{"compound": "MgTlO6Br", "space_group": "P-31c, No. 163", "method": "MACE-MPA-0 (machine-learned potential)", "bulk modulus [GPa]": 100}
{"compound": "InLiO2", "space_group": "P6_3/mmc, No. 194", "system": "lattice fixed to that of YLiO2", "method": "HSE06", "mean electron effective mass [electron masses]": 0.32}
{"compound": "TaSn3S4Te4", "space_group": "Pm, No. 6", "method": "optPBE-vdW", "density of states within about 0.4 eV of the Fermi level [states/eV per atom]": 0.317}
{"compound": "bis(methylammonium) hexafluorosilicate", "space_group": "C2/c, No. 15", "method": "BEEF-vdW", "mean electron effective mass [electron masses]": 1.03}
{"compound": "ScTa2Ga4", "space_group": "I4/mmm, No. 139", "system": "+1.5% (001) biaxial strain", "method": "LDA (VWN)", "density of states within about 0.2 eV of the Fermi level [states/eV per atom]": 0.426}
{"compound": "NaLiZnS2", "space_group": "P3m1, No. 156", "system": "+1.5% biaxial strain in (0001), no Poisson relaxation", "method": "rSCAN", "hole mass (harmonic mean over directions) [m_e]": 0.792, "energy relative to the unstrained cell [meV/atom]": 3.028, "mean in-plane stress, positive in tension [GPa]": 1.845}
{"compound": "Pb4S2SeTe", "space_group": "P3m1, No. 156", "method": "MACE-MPA-0 (machine-learned potential)", "lowest optical phonon at the zone centre (negative if imaginary) [cm⁻¹]": 22.06}
{"compound": "beta-trilithium tantalate", "system": "uniaxial [001] strain of +2%, laterally clamped", "method": "HSE06", "mean distance to the nearest neighbour [Å]": 1.986, "shortest distance from O to its first shell of neighbours [Å]": 1.884, "longest distance from O to its first shell of neighbours [Å]": 2.269}
{"compound": "Sr2HfBiO6", "space_group": "P-1, No. 2", "method": "optPBE-vdW", "density of states within about 0.2 eV of the Fermi level [states/eV per atom]": 0.277}
{"compound": "PtB2SiO6", "space_group": "R-3", "method": "CHGNet 0.3.0 (machine-learned potential)", "volume [Å³ per atom]": 9}
{"compound": "C10H7Sb3", "space_group": "P-1, No. 2", "method": "LDA", "remark": "doubtful", "hole mass (harmonic mean over directions) [m_e]": 1.584}
{"compound": "BNT", "space_group": "C2/m, No. 12", "method": "MACE-MPA-0 (machine-learned potential)", "bulk modulus [GPa]": 74}
{"compound": "Mg4ZnSe5", "space_group": "R3m", "method": "r²SCAN", "formation energy [eV per atom]": -1.3}
{"compound": "TiZr2C2", "space_group": "Immm, No. 71", "method": "HSE12", "theoretical band gap [eV]": 0.0}
{"compound": "Pt8Li", "space_group": "I4/mmm", "method": "MACE-MPA-0 (machine-learned potential)", "bulk modulus [GPa]": 219}
{"compound": "silver metagermanate", "space_group": "Imm2, No. 44", "method": "HSE06", "remark": "doubtful: it relaxed to a cell whose proportions differ from the given one's by over 8%", "theoretical band gap [eV]": 1.3, "lab value": "Ag2GeO3 (phase not stated): band gap = 1.8 eV"}
{"compound": "CrSn2O6", "space_group": "P4_2/mnm, No. 136", "method": "PBEsol", "density of states within about 0.4 eV of the Fermi level [states/eV per atom]": 0.257, "spin polarisation near the Fermi level [%]": 99.97, "largest spin moment on one atom [μB]": 1.971}
{"compound": "SnGe6S2Se5", "space_group": "C2/m, No. 12", "method": "r²SCAN", "remark": "doubtful: it includes the strain energy of another functional's geometry", "formation energy [eV per atom]": -0.2}
{"compound": "C16H4I4Sb4", "space_group": "P-1, No. 2", "system": "at a pressure of 1.5 GPa", "method": "vdW-DF-cx", "density of states within about 0.4 eV of the Fermi level [states/eV per atom]": 0.063}
{"compound": "Hf2Ir3CuSi4", "space_group": "P-4m2, No. 115", "method": "PBEsol", "bulk modulus [GPa]": 205}
{"compound": "C15 NbCo2", "space_group": "Fd-3m, No. 227", "method": "HSE06", "Poisson's ratio (Hill average)": 0.295, "longitudinal speed of sound in a polycrystal [km/s]": 6.602, "transverse speed of sound in a polycrystal [km/s]": 3.558, "elastic Debye temperature [K]": 512.8, "lab value": "Debye temperature = 495 K (MgCu2 type, calorimetric, extrapolated to 0 K)"}
{"compound": "chalcopyrite AgAlSe2", "space_group": "I-42d", "system": "+1.6% uniaxial strain along [110]", "method": "HSE06", "theoretical band gap [eV]": 2.3, "lab value": "unstrained AgAlSe2 (I-42d): band gap = 2.5 eV"}
{"compound": "Ta3MnIr4", "space_group": "Cmmm, No. 65", "method": "PET-OMat-S (machine-learned potential)", "formation energy [eV per atom]": -0.6}
{"compound": "ZnNbVO6", "space_group": "Cm, No. 8", "system": "ε_[100] = +1%, uniaxial", "method": "LDA", "hole mass (harmonic mean over directions) [m_e]": 1.845}
{"compound": "LiH2I", "space_group": "P2_1/m, No. 11", "system": "+1.5% biaxial strain in (001), no Poisson relaxation", "method": "HSE06+BSE", "remark": "doubtful: the k-points may have missed a band edge, or a crossing of bands", "binding energy of the lowest direct exciton [eV]": 1.242}
{"compound": "nickel disilicide", "space_group": "Fm-3m, No. 225", "system": "-1.5% (001) biaxial strain", "method": "r²SCAN", "remark": "doubtful", "energy relative to the unstrained cell [meV/atom]": 2.009}
{"compound": "In4AlP4As", "space_group": "R3m, No. 160", "method": "PET-OMAD-S+D3(BJ) (machine-learned potential)", "remark": "without LO-TO splitting", "highest zone-center phonon frequency [cm⁻¹]": 439}
{"compound": "Sr2ScNbO6", "space_group": "P4/mbm, No. 127", "method": "HSE06", "volume [Å³ per atom]": 13}
{"compound": "Be3HgTe4", "space_group": "P-43m, No. 215", "method": "r²SCAN", "bulk modulus [GPa]": 54}
{"compound": "CePt4In", "space_group": "F-43m, No. 216", "system": "+2% (001) biaxial strain", "method": "PBEsol", "volume [Å³ per atom]": 18}
{"compound": "HfZr2N", "space_group": "Immm, No. 71", "system": "-1.5% (001) biaxial strain", "method": "PBEsol", "volume [Å³ per atom]": 17}
{"compound": "face-centered cubic argon", "method": "B1WC", "theoretical band gap [eV]": 10.3, "lab value": "band gap = 14.16 eV (limit of the j=3/2 exciton series)"}